Computed values

Compound & Space group & Case & Method & Remark & ω_max(Γ) [1/cm] & measured \\
\hline
trigonal Bi4Sb2S3 & P-3m1, no. 164 & - & DFT-LDA & without LO-TO splitting & 219 & - \\
A15 Ti3Pt & - & (111) biaxial strain, ε∥ = +2%, ε⊥ = 0 & DFT (PBEsol) & without LO-TO splitting & 296 & - \\
β-HgS & F-43m & +1% biaxial strain in the (001) plane & LDA+SOC & without LO-TO splitting & 184 & HgS (F-43m): highest zone-centre phonon = 177 cm⁻¹ (film, optical spectra) \\
LaBiO2Te & I4mm & on the lattice of LaYO2Te & DFT (PBEsol) & without LO-TO splitting & 425 & - \\
Ga2AlAs3 & I-4m2 & at 1.5 GPa & r2SCAN meta-GGA & without LO-TO splitting & 389 & - \\
CrCuTe4 & P2/m & -1.5% biaxial strain in the (100) plane & r2SCAN meta-GGA & without LO-TO splitting & 246 & - \\
Ca8N2Sb2TeSe & Amm2 & - & DFT (PBEsol) & without LO-TO splitting & 469 & - \\
orthorhombic Ga2AlPBi2 & Imm2, no. 44 & - & r2SCAN meta-GGA & without LO-TO splitting & 353 & - \\
rhombohedral Na2CrSnI6 & R3, no. 146 & - & MACE-MPA-0 (machine-learned potential) & without LO-TO splitting & 137 & - \\
tetragonal NbCoGe & P4/nmm, no. 129 & - & r2SCAN meta-GGA & without LO-TO splitting & 319 & - \\
rhombohedral AlB4P3As2 & R3m, no. 160 & under 6 GPa & MACE-MPA-0 (machine-learned potential) & without LO-TO splitting & 671 & - \\
rhombohedral Sr2BiSbO6 & R-3, no. 148 & under 8 GPa & DFT (PBEsol) & without LO-TO splitting & 707 & - \\
rhombohedral K5CuSbAs & R3m, no. 160 & - & HSE06 hybrid DFT & without LO-TO splitting & 256 & - \\
orthorhombic Rb2CuAuC4 & Pmmm, no. 47 & under 1.5 GPa & DFT (PBEsol) & without LO-TO splitting & 2014 & - \\
orthorhombic Sc6AlN7 & Immm, no. 71 & +1.6% equibiaxial strain in (001) & DFT (PBEsol) & without LO-TO splitting & 674 & - \\
rhombohedral Ag8SF6 & R-3, no. 148 & (10-10) biaxial strain, ε∥ = +1.5%, ε⊥ = 0 & PET-MAD-S 1.6 (machine-learned potential) & without LO-TO splitting & 331 & - \\